Simulation summary

1. LiAgSe2 (space group P21/c): DFT-HSE06 calculated band gap E_g 0.40 eV
2. LiMoO2 (space group C2/m): r2SCAN+U mean atomic volume 10.1 Å3/atom
3. rutile germanium(IV) oxide: B3LYP calculated band gap E_g 3.65 eV; vs observed: band gap = 4.68 eV (rutile, 10 K, optical absorption)
4. HgAlAsTe (space group Pmm2): r2SCANh calculated smallest direct gap 1.10 eV, theoretical density 6.27 g/cm³, energy above the convex hull of competing phases 93 meV atom⁻¹
5. GaAlS3 (space group Cm), (310) surface: r2SCAN+rVV10 surface energy σ 0.67 J/m^2
6. Hf2(BO4)(PO4) (space group I-4m2): DFT-r2SCAN theoretical density 7.29 g/cm³, energy above the convex hull of competing phases 39 meV atom⁻¹, atomisation energy per atom 6.89 eV/atom
7. LiGe2Br5 (space group Imm2): DD-RSH-CAM with spin-orbit coupling calculated minimum direct energy gap less the fundamental gap with the dielectric-dependent range-separated hybrid DD-RSH-CAM 0.12 eV
8. Cs2TlAs3P4 (space group Cc), gap: HSE06, wavelength: 589, thickness: 500: r2SCAN+rVV10 with independent particles and HSE06's gap, at long wavelengths static refractive index in the independent-particle approximation 2.64, zero-frequency birefringence at the independent-particle level 0.197
9. Be2PN3 (space group Imm2): DFT-HSE06 ΔH_f -1.08 eV/atom
10. BaZnGa (space group P6/mmm), spin-orbit: if heavy: anisotropic Eliashberg theory in r2SCAN anisotropic Eliashberg T_c (r2SCAN, with any spin-orbit correction) 1.3 K
11. Hf3NH2 (space group R-3m): DFT-PBEsol magnetic moment 0.00 μ_B/atom
12. ScHfAu2(110) (space group Fm-3m): DFT-r2SCAN surface energy σ 1.34 J/m^2